{"compound": "Tl2ZnGeS4", "space_group": "I-42m, #121", "system": "on the lattice of Tl2CdGeS4", "method": "evGW0@PBEsol", "calculated E_g (direct) [eV]": 1.840}
{"compound": "Lu2PbI2", "space_group": "R-3m, #166", "method": "HISS", "calculated E_g (direct) [eV]": 1.317}
{"compound": "Ra2AsI", "space_group": "R-3m, #166", "system": "-3% uniaxial strain along [11-20], other dimensions held", "method": "r2SCAN meta-GGA", "calculated E_g (direct) [eV]": 1.424}
{"compound": "nitrate of soda (NaNO3)", "space_group": "Pmmn, #59", "method": "DSH", "calculated E_g (direct) [eV]": 8.717}
{"compound": "OsSbS", "space_group": "P21/c, #14", "system": "on the lattice of FeSbS", "experiment": "unstrained OsSbS (P21/c): band gap = 1.2 eV (thermal gap, from data above 700 K, resistivity vs temperature)", "method": "HSE06 hybrid DFT", "calculated E_g (direct) [eV]": 2.358}
{"compound": "KNa2LaI6", "space_group": "R3, #146", "system": "+1.5% biaxial strain in the (0001) plane", "method": "r2SCAN meta-GGA", "calculated E_g (direct) [eV]": 3.515}
{"compound": "Rb2Cd2F4BrCl", "space_group": "I4mm", "method": "HSE06 hybrid DFT", "calculated E_g (direct) [eV]": 4.531}
{"compound": "moissanite-6H (carborundum)", "experiment": "SiC (3C, F-43m): smallest direct gap = 6.0 eV (298 K)", "method": "HSE06 hybrid DFT", "calculated E_g (direct) [eV]": 4.125}
{"compound": "Au3TaSe4", "space_group": "P-43m, #215", "method": "TASK", "calculated E_g (direct) [eV]": 1.618}
{"compound": "CdGa4Sb4Te", "space_group": "R3m", "system": "on the lattice of CdGa4Sb4Se", "experiment": "unstrained CdGa4Sb4Te (alloy, F-43m): band gap = 0.8 eV (300 K, handbook value)", "method": "r2SCANh", "calculated E_g (direct) [eV]": 0.943}
{"compound": "SrThF6", "space_group": "Fm-3m", "method": "HSE06 hybrid DFT", "calculated E_g (direct) [eV]": 8.741, "Hill shear modulus [GPa]": 16.58, "E_Hill [GPa]": 44.34, "C11 [GPa]": 119.5, "C12 [GPa]": 8.26, "C44 [GPa]": 5.02}
{"compound": "TlCdInI2Br4", "space_group": "C2", "method": "DD-PBE0+SOC", "calculated E_g (direct) [eV]": 3.414}
{"compound": "MgZn2O3", "space_group": "P3m1, #156", "system": "at 20 GPa", "experiment": "MgZn2O3 (alloy, P63mc): band gap = 3.99 eV (film, optical transmission)", "method": "HSE06 hybrid DFT", "calculated E_g (direct) [eV]": 3.271}
{"compound": "chalcopyrite silver indium ditelluride", "system": "+0.75% uniaxial strain along [110]", "experiment": "unstrained AgInTe2 (I-42d): smallest direct gap = 1.12 eV (300 K, absorption)", "method": "HSE06 hybrid DFT", "calculated E_g (direct) [eV]": 0.972, "strain-induced change in total energy [meV per atom]": 0.236, "uniaxial stress σ (positive in tension) [GPa]": 0.298}
{"compound": "Sr3BiBr3", "space_group": "Pm-3m", "method": "HSE06 hybrid DFT", "calculated E_g (direct) [eV]": 2.229}
{"compound": "WAlO4", "space_group": "C2/m, #12", "system": "+1% biaxial strain in the (010) plane, other dimensions held", "method": "HSE06 hybrid DFT", "calculated E_g (direct) [eV]": 2.366, "strain-induced change in total energy [meV per atom]": 3.734, "mean in-plane stress σ_∥ (positive = tensile) [GPa]": 5.939}
{"compound": "Li2PbGeS4", "space_group": "I-42m, #121", "method": "SOGGA11-X", "calculated E_g (direct) [eV]": 4.781}
{"compound": "K2RbYI6", "space_group": "R3", "method": "r2SCAN meta-GGA", "calculated E_g (direct) [eV]": 4.045}
{"compound": "Cu6TaVSe8", "space_group": "P-4m2, #115", "method": "v2-sregTM", "calculated E_g (direct) [eV]": 1.198}
{"compound": "ferroelectric lithium metaniobate", "system": "+1% biaxial strain in the (0001) plane, other dimensions held", "experiment": "unstrained LiNbO3 (R3c): smallest direct gap = 3.9 eV (single crystal, 298 K, direct transition)", "method": "MGGAC", "calculated E_g (direct) [eV]": 4.188}
{"compound": "ordered NaGaS1.5Se0.5", "space_group": "C2, #5", "method": "HSE06 hybrid DFT", "calculated E_g (direct) [eV]": 3.526}
{"compound": "PS", "space_group": "C2/c, #15", "system": "at 4 GPa", "method": "HLE16", "calculated E_g (direct) [eV]": 2.127}
{"compound": "Cs2PtCl2Br2", "space_group": "Pmm2, #25", "system": "-1% biaxial strain in the (001) plane", "method": "HISS", "calculated E_g (direct) [eV]": 4.119, "strain-induced change in total energy [meV per atom]": 0.570, "mean in-plane stress σ_∥ (positive = tensile) [GPa]": -0.230}
{"compound": "ordered In0.5Ga0.5SeI", "space_group": "Cm, #8", "system": "-0.75% biaxial strain in the (010) plane", "method": "HISS", "calculated E_g (direct) [eV]": 2.396}
{"compound": "magnesium boronitride (Mg3BN3)", "space_group": "P4/mmm, #123", "system": "started as Pmmm", "method": "rSCAN", "calculated E_g (direct) [eV]": 0.874}
{"compound": "ordered AlP0.25As0.25Sb0.5", "space_group": "Pmm2, #25", "method": "HSE06 hybrid DFT", "calculated E_g (direct) [eV]": 1.626}
{"compound": "ordered In0.2Al0.8P0.6As0.4", "space_group": "I-4m2, #119", "method": "B1WC", "calculated E_g (direct) [eV]": 2.024}
{"compound": "AlB4N5", "space_group": "Imm2, #44", "system": "-1% biaxial strain in the (001) plane", "method": "HSE06 hybrid DFT", "calculated E_g (direct) [eV]": 4.809}
{"compound": "hafnon (hafnium(IV) silicate)", "system": "+1.5% shear strain between [110] and [001]", "method": "DFT (PBEsol)", "calculated E_g (direct) [eV]": 5.750}
{"compound": "MoSiGe", "space_group": "P3212, #153", "system": "+1.5% biaxial strain in the (0001) plane, other dimensions held", "method": "HSE06 hybrid DFT", "calculated E_g (direct) [eV]": 0.870, "strain-induced change in total energy [meV per atom]": 8.875, "mean in-plane stress σ_∥ (positive = tensile) [GPa]": 6.501}
{"compound": "Ba3W2O9", "space_group": "R-3m", "method": "HSE06 hybrid DFT", "calculated E_g (direct) [eV]": 4.228}
{"compound": "CdPb2S3", "space_group": "Immm", "system": "-1.6% biaxial strain in the (001) plane", "method": "DFT (PBEsol)", "calculated E_g (direct) [eV]": 0.913}